Relaxed structures from a DFT study of interstitial B in Ge (Fd-3m)

They can include metastable forms, forms that only their symmetry keeps from distorting, and reference structures, such as a clean host or a free molecule. Many lattices were held, and may come from another functional.

A supercell with the defect (1 B and 64 Ge atoms, charge -1), relaxed in r2SCAN:
65
Lattice="0 0 11.3609 0 -11.3609 0 11.3609 0 0" pbc="T T T"
Ge 10.259 -3.159 0.222
B 8.841 -1.739 0.349
Ge 0.615 -10.672 0.698
Ge 6.423 -10.684 0.718
Ge 3.64 -7.899 0.692
Ge 9.237 -7.821 0.714
Ge 6.414 -4.875 0.699
Ge 3.56 -2.137 0.713
Ge 0.925 -5.188 0.818
Ge 7.918 -0.817 1.942
Ge 5.022 -9.284 2.124
Ge 7.819 -6.361 2.101
Ge 2.098 -0.719 2.098
Ge 10.649 -9.226 2.166
Ge 2.306 -6.564 2.204
Ge 4.968 -3.546 2.165
Ge 10.965 -3.867 2.398
Ge 3.539 -10.664 3.522
Ge 9.215 -10.713 3.493
Ge 6.401 -7.801 3.522
Ge 6.454 -2.113 3.494
Ge 0.733 -7.842 3.593
Ge 3.583 -4.99 3.593
Ge 9.236 -5.034 3.614
Ge 0.771 -2.136 3.611
Ge 7.825 -9.239 4.926
Ge 4.978 -0.725 4.926
Ge 2.143 -9.271 4.995
Ge 5.009 -6.403 4.994
Ge 10.664 -6.42 5.015
Ge 2.158 -3.563 5.013
Ge 7.82 -3.545 4.966
Ge 10.645 -0.719 4.966
Ge 6.361 -10.623 6.336
Ge 0.721 -10.689 6.406
Ge 3.553 -7.814 6.397
Ge 9.221 -7.813 6.396
Ge 0.698 -4.958 6.426
Ge 6.427 -4.982 6.406
Ge 3.551 -2.121 6.396
Ge 9.236 -2.136 6.4
Ge 4.965 -9.227 7.82
Ge 10.667 -9.212 7.77
Ge 2.13 -6.393 7.824
Ge 4.947 -3.569 7.769
Ge 7.775 -0.677 7.751
Ge 7.859 -6.352 7.872
Ge 10.641 -3.54 7.864
Ge 2.09 -0.76 7.872
Ge 9.162 -10.548 9.131
Ge 6.284 -2.065 9.13
Ge 3.517 -10.645 9.219
Ge 0.696 -7.81 9.234
Ge 6.384 -7.778 9.219
Ge 3.547 -4.96 9.235
Ge 9.223 -4.853 9.383
Ge 0.593 -2.124 9.383
Ge 7.774 -9.205 10.647
Ge 4.944 -0.675 10.646
Ge 2.097 -9.253 10.655
Ge 4.994 -6.356 10.656
Ge 10.68 -6.386 10.699
Ge 2.125 -3.582 10.7
Ge 7.709 -3.248 10.671
Ge 10.35 -0.608 10.671

A supercell with the defect (1 B and 216 Ge atoms, charge -1), relaxed in r2SCAN:
217
Lattice="0 0 17.0413 0 -17.0413 0 17.0413 0 0" pbc="T T T"
Ge 15.922 -3.142 0.235
B 14.505 -1.725 0.338
Ge 0.601 -16.361 0.693
Ge 6.383 -16.332 0.705
Ge 12.057 -16.319 0.714
Ge 3.522 -13.515 0.703
Ge 9.234 -13.494 0.698
Ge 14.901 -13.491 0.701
Ge 0.712 -10.656 0.713
Ge 6.431 -10.69 0.701
Ge 12.072 -10.643 0.705
Ge 3.657 -7.916 0.709
Ge 9.255 -7.782 0.703
Ge 14.925 -7.816 0.716
Ge 6.396 -4.972 0.713
Ge 12.1 -4.862 0.694
Ge 3.555 -2.144 0.716
Ge 9.23 -2.121 0.701
Ge 0.924 -5.184 0.816
Ge 13.566 -0.786 1.919
Ge 4.957 -14.916 2.126
Ge 10.643 -14.904 2.118
Ge 16.317 -14.898 2.145
Ge 2.129 -12.077 2.135
Ge 7.831 -12.091 2.129
Ge 13.487 -12.067 2.127
Ge 5.041 -9.302 2.146
Ge 10.657 -9.217 2.126
Ge 16.338 -9.238 2.144
Ge 7.817 -6.388 2.135
Ge 13.504 -6.353 2.101
Ge 4.978 -3.555 2.144
Ge 10.638 -3.535 2.146
Ge 2.092 -0.723 2.1
Ge 7.807 -0.706 2.127
Ge 2.307 -6.566 2.198
Ge 16.648 -3.869 2.41
Ge 14.894 -16.396 3.469
Ge 3.522 -16.341 3.527
Ge 9.239 -16.334 3.541
Ge 6.393 -13.503 3.541
Ge 12.074 -13.5 3.54
Ge 9.243 -10.653 3.542
Ge 12.082 -7.783 3.528
Ge 12.136 -2.113 3.471
Ge 0.705 -13.487 3.556
Ge 3.565 -10.673 3.557
Ge 14.911 -10.655 3.554
Ge 0.74 -7.855 3.579
Ge 6.413 -7.825 3.557
Ge 3.595 -4.998 3.58
Ge 9.228 -4.965 3.557
Ge 14.928 -5.048 3.622
Ge 0.786 -2.148 3.62
Ge 6.395 -2.129 3.554
Ge 13.502 -14.95 4.928
Ge 13.501 -3.542 4.949
Ge 10.69 -0.721 4.928
Ge 16.323 -0.72 4.948
Ge 2.123 -14.916 4.969
Ge 7.812 -14.919 4.963
Ge 4.979 -12.088 4.978
Ge 10.659 -12.072 4.963
Ge 16.328 -12.072 4.981
Ge 2.146 -9.264 4.998
Ge 7.829 -9.238 4.978
Ge 13.494 -9.215 4.961
Ge 5.005 -6.404 4.999
Ge 10.657 -6.383 4.969
Ge 16.353 -6.446 5.019
Ge 2.185 -3.57 5.018
Ge 7.812 -3.546 4.981
Ge 4.954 -0.711 4.959
Ge 0.704 -16.346 6.379
Ge 6.381 -16.334 6.373
Ge 12.075 -16.335 6.372
Ge 3.552 -13.506 6.393
Ge 9.23 -13.49 6.375
Ge 14.907 -13.516 6.369
Ge 0.713 -10.669 6.412
Ge 6.396 -10.656 6.391
Ge 12.075 -10.643 6.374
Ge 3.559 -7.818 6.404
Ge 9.247 -7.812 6.393
Ge 14.924 -7.846 6.419
Ge 0.721 -4.981 6.404
Ge 6.411 -4.972 6.413
Ge 12.086 -4.965 6.38
Ge 3.585 -2.141 6.419
Ge 9.256 -2.125 6.369
Ge 14.917 -2.136 6.383
Ge 4.969 -14.922 7.813
Ge 10.648 -14.909 7.79
Ge 16.33 -14.919 7.804
Ge 2.133 -12.087 7.822
Ge 7.814 -12.074 7.81
Ge 13.494 -12.067 7.789
Ge 4.977 -9.236 7.82
Ge 10.663 -9.229 7.814
Ge 16.338 -9.243 7.838
Ge 2.135 -6.395 7.83
Ge 7.828 -6.393 7.822
Ge 13.5 -6.389 7.809
Ge 4.983 -3.556 7.837
Ge 16.333 -3.552 7.814
Ge 10.659 -3.549 7.804
Ge 2.128 -0.718 7.808
Ge 7.806 -0.713 7.788
Ge 13.491 -0.711 7.801
Ge 3.543 -16.338 9.23
Ge 9.215 -16.323 9.203
Ge 14.908 -16.334 9.226
Ge 0.705 -13.502 9.233
Ge 6.386 -13.491 9.226
Ge 12.062 -13.477 9.203
Ge 3.549 -10.654 9.236
Ge 9.232 -10.646 9.226
Ge 14.906 -10.649 9.231
Ge 6.394 -7.808 9.236
Ge 12.078 -7.804 9.232
Ge 9.242 -4.966 9.234
Ge 14.912 -4.968 9.237
Ge 0.708 -2.13 9.237
Ge 6.389 -2.125 9.23
Ge 12.073 -2.128 9.226
Ge 0.708 -7.807 9.251
Ge 3.548 -4.967 9.25
Ge 7.801 -14.91 10.646
Ge 13.48 -14.89 10.621
Ge 10.65 -12.062 10.646
Ge 16.328 -12.054 10.638
Ge 7.793 -3.549 10.636
Ge 10.627 -0.701 10.62
Ge 2.121 -14.922 10.655
Ge 4.966 -12.072 10.654
Ge 2.13 -9.229 10.662
Ge 7.812 -9.226 10.654
Ge 13.498 -9.209 10.665
Ge 4.969 -6.391 10.662
Ge 10.662 -6.381 10.656
Ge 16.327 -6.379 10.673
Ge 2.12 -3.545 10.673
Ge 13.487 -3.544 10.659
Ge 4.95 -0.716 10.663
Ge 16.325 -0.706 10.658
Ge 12.039 -16.303 12.019
Ge 14.898 -13.46 12.032
Ge 9.197 -2.119 12.032
Ge 0.711 -16.34 12.084
Ge 6.373 -16.328 12.066
Ge 3.541 -13.495 12.067
Ge 9.22 -13.48 12.061
Ge 0.705 -10.648 12.074
Ge 6.386 -10.646 12.069
Ge 12.068 -10.634 12.067
Ge 3.545 -7.806 12.081
Ge 9.235 -7.802 12.068
Ge 14.899 -7.775 12.107
Ge 0.692 -4.951 12.101
Ge 6.387 -4.966 12.074
Ge 12.08 -4.971 12.085
Ge 3.517 -2.117 12.106
Ge 14.908 -2.127 12.081
Ge 16.326 -14.856 13.434
Ge 10.594 -3.545 13.434
Ge 13.449 -0.669 13.432
Ge 4.954 -14.911 13.495
Ge 10.635 -14.897 13.48
Ge 2.125 -12.072 13.491
Ge 7.801 -12.062 13.491
Ge 13.485 -12.055 13.482
Ge 4.967 -9.227 13.497
Ge 10.651 -9.214 13.495
Ge 16.329 -9.219 13.496
Ge 2.123 -6.383 13.505
Ge 7.811 -6.385 13.491
Ge 4.958 -3.549 13.496
Ge 16.314 -3.532 13.544
Ge 7.793 -0.704 13.48
Ge 13.514 -6.325 13.569
Ge 2.065 -0.732 13.567
Ge 14.832 -16.21 14.796
Ge 11.95 -2.053 14.796
Ge 3.53 -16.335 14.908
Ge 9.198 -16.309 14.895
Ge 0.698 -13.489 14.906
Ge 6.375 -13.485 14.903
Ge 12.047 -13.46 14.895
Ge 3.549 -10.657 14.908
Ge 9.225 -10.636 14.903
Ge 14.908 -10.643 14.909
Ge 0.711 -7.81 14.927
Ge 6.397 -7.809 14.908
Ge 12.075 -7.791 14.908
Ge 3.549 -4.971 14.927
Ge 9.228 -4.96 14.906
Ge 6.381 -2.127 14.909
Ge 14.901 -4.841 15.069
Ge 0.581 -2.118 15.068
Ge 2.079 -14.947 16.333
Ge 7.79 -14.897 16.327
Ge 13.441 -14.877 16.321
Ge 4.956 -12.08 16.335
Ge 10.637 -12.05 16.327
Ge 16.323 -12.066 16.331
Ge 2.14 -9.24 16.338
Ge 7.821 -9.216 16.336
Ge 13.489 -9.217 16.331
Ge 4.98 -6.399 16.338
Ge 10.686 -6.34 16.333
Ge 7.805 -3.542 16.331
Ge 13.377 -3.234 16.342
Ge 4.956 -0.708 16.331
Ge 10.616 -0.661 16.32
Ge 16.014 -0.596 16.341
Ge 16.364 -6.381 16.381
Ge 2.119 -3.582 16.381

A supercell with the defect (1 B and 64 Ge atoms, charge -1), relaxed in HSE06 with r2SCAN's correction to the forces for the k-mesh:
65
Lattice="0 0 11.3504 0 -11.3504 0 11.3504 0 0" pbc="T T T"
Ge 10.25 -3.157 0.239
B 8.833 -1.739 0.341
Ge 0.605 -10.66 0.688
Ge 6.415 -10.672 0.713
Ge 3.632 -7.889 0.688
Ge 9.222 -7.804 0.708
Ge 6.405 -4.863 0.689
Ge 3.549 -2.127 0.708
Ge 0.921 -5.178 0.817
Ge 7.908 -0.813 1.932
Ge 5.014 -9.271 2.117
Ge 7.803 -6.346 2.096
Ge 2.089 -0.708 2.094
Ge 10.632 -9.21 2.157
Ge 2.299 -6.553 2.198
Ge 4.957 -3.535 2.156
Ge 10.961 -3.869 2.41
Ge 9.199 -10.698 3.482
Ge 3.532 -10.648 3.514
Ge 6.39 -7.788 3.514
Ge 6.444 -2.104 3.482
Ge 0.726 -7.829 3.583
Ge 3.574 -4.978 3.582
Ge 9.22 -5.026 3.611
Ge 0.768 -2.125 3.609
Ge 7.812 -9.224 4.919
Ge 4.968 -0.718 4.918
Ge 2.135 -9.253 4.986
Ge 4.996 -6.388 4.985
Ge 10.648 -6.409 5.008
Ge 2.152 -3.552 5.007
Ge 7.805 -3.532 4.959
Ge 10.626 -0.709 4.958
Ge 6.351 -10.607 6.327
Ge 0.713 -10.67 6.394
Ge 3.543 -7.798 6.386
Ge 9.207 -7.801 6.388
Ge 6.414 -4.969 6.394
Ge 0.692 -4.947 6.415
Ge 3.544 -2.112 6.387
Ge 9.222 -2.126 6.391
Ge 7.761 -0.668 7.743
Ge 4.953 -9.209 7.808
Ge 10.652 -9.194 7.762
Ge 2.121 -6.378 7.815
Ge 4.935 -3.559 7.76
Ge 7.843 -6.337 7.859
Ge 10.624 -3.528 7.854
Ge 2.081 -0.749 7.859
Ge 9.149 -10.529 9.118
Ge 6.27 -2.057 9.117
Ge 3.507 -10.626 9.207
Ge 0.687 -7.79 9.226
Ge 6.371 -7.764 9.206
Ge 3.534 -4.946 9.226
Ge 9.204 -4.841 9.364
Ge 0.586 -2.11 9.366
Ge 2.085 -9.235 10.643
Ge 7.76 -9.187 10.634
Ge 4.98 -6.342 10.643
Ge 4.931 -0.666 10.633
Ge 10.658 -6.361 10.688
Ge 2.106 -3.566 10.689
Ge 7.699 -3.235 10.652
Ge 10.33 -0.606 10.653

A supercell with the defect (1 B and 64 Ge atoms, charge -1), relaxed in PBEsol with r2SCAN's correction to the forces for the k-mesh:
65
Lattice="0 0 11.4023 0 -11.4023 0 11.4023 0 0" pbc="T T T"
Ge 10.335 -3.208 0.077
B 8.887 -1.762 0.36
Ge 0.615 -10.695 0.703
Ge 6.461 -10.736 0.719
Ge 3.649 -7.925 0.683
Ge 9.273 -7.855 0.712
Ge 6.421 -4.892 0.703
Ge 3.579 -2.145 0.711
Ge 0.916 -5.192 0.824
Ge 7.965 -0.84 1.96
Ge 5.04 -9.315 2.128
Ge 7.839 -6.382 2.093
Ge 2.105 -0.711 2.092
Ge 10.681 -9.247 2.188
Ge 2.307 -6.581 2.224
Ge 4.974 -3.552 2.185
Ge 10.946 -3.816 2.361
Ge 3.543 -10.694 3.522
Ge 9.244 -10.746 3.509
Ge 6.419 -7.818 3.523
Ge 6.473 -2.119 3.51
Ge 0.728 -7.859 3.617
Ge 3.584 -5 3.615
Ge 9.254 -5.042 3.607
Ge 0.767 -2.125 3.608
Ge 7.841 -9.257 4.939
Ge 4.982 -0.716 4.937
Ge 2.149 -9.297 5.015
Ge 5.021 -6.421 5.013
Ge 10.688 -6.419 5.03
Ge 2.143 -3.562 5.03
Ge 7.838 -3.554 4.987
Ge 10.68 -0.709 4.986
Ge 6.376 -10.654 6.345
Ge 0.725 -10.723 6.429
Ge 3.566 -7.839 6.42
Ge 9.246 -7.833 6.414
Ge 0.689 -4.965 6.447
Ge 6.448 -5.001 6.43
Ge 3.557 -2.12 6.412
Ge 9.274 -2.146 6.413
Ge 4.981 -9.258 7.849
Ge 10.703 -9.236 7.797
Ge 2.129 -6.406 7.844
Ge 4.959 -3.577 7.796
Ge 7.799 -0.674 7.758
Ge 7.875 -6.374 7.909
Ge 10.669 -3.542 7.902
Ge 2.096 -0.751 7.907
Ge 9.184 -10.588 9.15
Ge 6.31 -2.058 9.149
Ge 3.528 -10.676 9.255
Ge 0.695 -7.827 9.262
Ge 6.4 -7.808 9.256
Ge 3.552 -4.972 9.261
Ge 9.234 -4.864 9.42
Ge 0.588 -2.109 9.421
Ge 2.092 -9.273 10.692
Ge 7.799 -9.239 10.687
Ge 4.997 -6.369 10.692
Ge 10.708 -6.401 10.74
Ge 2.127 -3.584 10.741
Ge 7.713 -3.241 10.741
Ge 4.962 -0.671 10.686
Ge 10.368 -0.588 10.743
